Calculated properties

1. rhombohedral Mo₃Se₄ (R3̄, no. 148): r2SCAN meta-GGA atomic volume 22.2 Å3/atom [lab value: volume = 21.06 Å³/atom (diffraction)]
2. orthorhombic ZrGe₂ (Cmcm, no. 63): r2SCAN meta-GGA atomic volume 18.3 Å3/atom [lab value: volume = 17.78 Å³/atom (diffraction)]
3. orthorhombic V₃NbO₁₀ (Pmn2₁, no. 31): r2SCAN meta-GGA atomic volume 14.1 Å3/atom
4. MoPt2-type Pt₂W: DFT (PBEsol) atomic volume 15.0 Å3/atom
5. cubic Nb₄O₃N (Pm3̄n, no. 223): r2SCAN meta-GGA atomic volume 12.5 Å3/atom
6. PbNi3O4 (P4/nmm): r2SCAN+U atomic volume 13.1 Å3/atom
7. cubic Al₁₂Ni₁₇Si₂₀ (I4̄3m, no. 217): r2SCAN meta-GGA atomic volume 13.3 Å3/atom
8. rhombohedral IrBa₄O₆ (R3̄c, no. 167): r2SCAN meta-GGA atomic volume 17.4 Å3/atom
9. BaSrCaH4Cl2 (I4mm): r2SCAN meta-GGA atomic volume 18.8 Å3/atom
10. tetragonal Ba₅O₄ (I4/m, no. 87): r2SCAN meta-GGA atomic volume 24.3 Å3/atom
11. monoclinic Ta₆C₂NCl₆ (C2/m, no. 12): r2SCAN+rVV10 atomic volume 15.5 Å3/atom
12. orthorhombic Al₁₂Cd₄BaSe₉S₁₂ (Pmn2₁, no. 31): r2SCAN+rVV10 atomic volume 23.9 Å3/atom
13. monoclinic IrGd₂Te (P2₁/m, no. 11): r2SCAN+rVV10 atomic volume 25.9 Å3/atom
14. Mg2ZnWN4 (Pmn21): r2SCAN+rVV10 atomic volume 12.5 Å3/atom
15. KBaPdTaO6 (R3m): r2SCAN+rVV10 atomic volume 13.3 Å3/atom
16. triclinic Ga₁₆Sr₈S₃₁ (P1, no. 1): HSE06 hybrid DFT atomic volume 24.1 Å3/atom
17. monoclinic Cu₂₄BiAs₇S₃₂ (Cm, no. 8): r2SCANh atomic volume 18.3 Å3/atom
18. MnN (F-43m): r2SCAN meta-GGA atomic volume 11.0 Å3/atom
19. orthorhombic RhMg₆ (Cmcm, no. 63): r2SCAN meta-GGA atomic volume 20.2 Å3/atom
20. AlSi2S (P-3m1): HSE06 hybrid DFT atomic volume 22.3 Å3/atom
21. cubic CuF₃ (Fd3̄m, no. 227): r2SCAN meta-GGA atomic volume 15.4 Å3/atom
22. hexagonal Zr₂CO (P6₃/mmc, no. 194): r2SCAN meta-GGA atomic volume 12.8 Å3/atom
23. monoclinic Nb₂YC₃ (C2/m, no. 12): r2SCAN meta-GGA atomic volume 12.5 Å3/atom
24. cubic In₂CaO₄ (Fd3̄m, no. 227): DFT (PBEsol) atomic volume 14.2 Å3/atom